Computed values

We ran MACE-MPA-0 (machine-learned potential) on rhombohedral OSbYZn (space group R-3m) (remark: without LO-TO splitting) and found that its highest zone-center phonon is 348 cm⁻¹.
We ran GGA-PBEsol on orthorhombic AgAu6Li (space group Cmmm) (+0.75% uniaxial strain along [010]) (remark: without LO-TO splitting) and found that its highest zone-center phonon is 290 cm⁻¹.
We ran GGA-PBEsol on tetragonal BeGe2MgP4 (space group I-4) (-1% biaxial strain in the (110) plane) (remark: without LO-TO splitting) and found that its highest zone-center phonon is 543 cm⁻¹.
When tetragonal thallium(I) fluoride (TlF) (space group P4/nmm) is calculated with rVV10 (remark: without LO-TO splitting), the highest zone-center phonon is 202 cm⁻¹.
We ran HISS on hexagonal Co2Ru3W (space group P-6m2) (remark: doubtful; without LO-TO splitting) and found that its highest zone-center phonon is 263 cm⁻¹.
When tetragonal FeNb2PtSn2 (space group I-42d) is calculated with GGA-PBEsol (remark: without LO-TO splitting), the highest zone-center phonon is 275 cm⁻¹.
We ran GGA-PBEsol on tetragonal AuGeZr4 (space group I422) (remark: without LO-TO splitting) and found that its highest zone-center phonon is 230 cm⁻¹.
When trigonal Ge5Sn (space group P3m1) (at 3 GPa) is calculated with SevenNet-l3i5 (machine-learned potential) (remark: without LO-TO splitting), the highest zone-center phonon is 248 cm⁻¹.
When tetragonal AgGa3Rh2 (space group P4/mmm) is calculated with HSE06 hybrid DFT (remark: doubtful: it relaxed to a cell whose proportions differ from the given one's by over 8%; without LO-TO splitting), the highest zone-center phonon is 227 cm⁻¹.
We ran SevenNet-0 (machine-learned potential) on Sr2AlO3H (space group I4mm) (remark: without LO-TO splitting) and found that its highest zone-center phonon is 1137 cm⁻¹.
When cubic caesium borohydride (CsBH4) (space group F-43m) is calculated with r2SCAN meta-GGA (remark: without LO-TO splitting), the highest zone-center phonon is 2351 cm⁻¹. Experimentally, CsBH4 (Fm-3m) has a highest zone-centre phonon of 2287 cm⁻¹ (powder, 295 K, Raman).
We ran EAM (force field) on tetragonal PdTa2 (space group I4/mmm) (remark: doubtful: it relaxed to a cell whose proportions differ from the given one's by over 8%; without LO-TO splitting) and found that its highest zone-center phonon is 140 cm⁻¹.
We ran r2SCAN meta-GGA on rhombohedral As2BrISr4 (space group R-3m) (remark: without LO-TO splitting) and found that its highest zone-center phonon is 187 cm⁻¹.
We ran HSE06 hybrid DFT on orthorhombic Cd3Te4Zn (space group Amm2) (+1.5% uniaxial strain along [100]) (remark: without LO-TO splitting) and found that its highest zone-center phonon is 159 cm⁻¹.
We ran GGA-PBEsol on orthorhombic Ag2YZr (space group Amm2) (remark: without LO-TO splitting) and found that its highest zone-center phonon is 179 cm⁻¹.
We ran PET-OMAD-S (machine-learned potential) on tetragonal HgMgTe2 (space group I-42d) (at 2 GPa) (remark: without LO-TO splitting) and found that its highest zone-center phonon is 270 cm⁻¹.